First-principles data

[DFT-PBEsol] LaMgNi2 in Pmma: incompressibility = 64 GPa
[DFT (r2SCAN)] scandium nickel silicide Sc4Ni3Si in Pmm2, no. 25: mean formation energy of a set of vacancies = 1.12 eV
[DFT (r2SCAN)] copper diphosphide in P21/c, no. 14: volume per atom = 16 Å³/atom; vs measured: volume 16.14 Å³/atom (diffraction)
[DFT (r2SCAN)] BaAgIn2Sn in I4mm, (103) surface: surface energy = 0.7 J/m²
[DFT (r2SCAN)] Zr-Nb-Re compound Zr2Nb3Re in R-3m, no. 166, (0001) surface plane: surface energy = 2.5 J/m²
[DFT (r2SCAN)] La31Bi in Pm-3m: incompressibility = 25 GPa
[r2SCAN+rVV10] Nd-Rh-In compound NdRhIn2 in Cmcm, no. 63: elongation of the Wulff shape = 1.01, equilibrium morphology flatness = 1.106, Wulff area fraction of the main facet family = 33 %, area-weighted mean surface energy from the Wulff construction = 1.25 J/m², 5 nm particle formation energy = -0.512 eV atom⁻¹, sphericity of the Wulff shape = 0.95
[DFT (r2SCAN)] zirconium aluminum nitride Zr5Al3N in P63/mcm, no. 193, (11-21) surface plane: surface energy = 1.9 J/m²
[hybrid DFT (HSE06)] samarium orthotantalate in P2/c, no. 13 (remark: 4f levels left out): calculated lowest direct bandgap = 6.04 eV; vs measured: SmTaO4 (C2/c): optical gap 3.68 eV (diffuse reflectance)
[r2SCAN+U] chromium(III) metaphosphate in P-6c2, no. 188: volume per atom = 14 Å³/atom; vs measured: CrP3O9 (Cc): volume 11.93 Å³/atom (diffraction)
[r2SCAN+rVV10] yttrium mercury selenide Y4HgSe2 in Cmcm, no. 63, neutral selenium monovacancy (V_Se): change in total supercell magnetisation on introducing a vacancy = 0.00 Bohr magnetons
[r2SCAN+rVV10] barium lanthanum niobium oxide Ba2LaNbO6 in C2/m, no. 12: calculated VBM–CBM gap = 3.6 eV
[DFT (r2SCAN)] hafnium germanide Hf3Ge in P42/n, no. 86, sulfur in an interstitial position (S_i): binding energy of a single interstitial S atom = 2.49 eV, ΔV_rel(S_i) = 12.9 Å^3, net spin moment change of the simulation cell after inserting one sulfur atom = 0.00 Bohr magnetons
[DFT (r2SCAN)] HfNb2Re in Fm-3m: formation energy per atom = -0.1 eV atom⁻¹
[DFT (r2SCAN)] Hf-Cu-Ga compound Hf3CuGa3 in Cmcm, no. 63: calculated VBM–CBM gap = 0.0 eV
[DFT (r2SCAN)] LiPrW2O8 in P-1 (remark: 4f levels left out): calculated VBM–CBM gap = 3.9 eV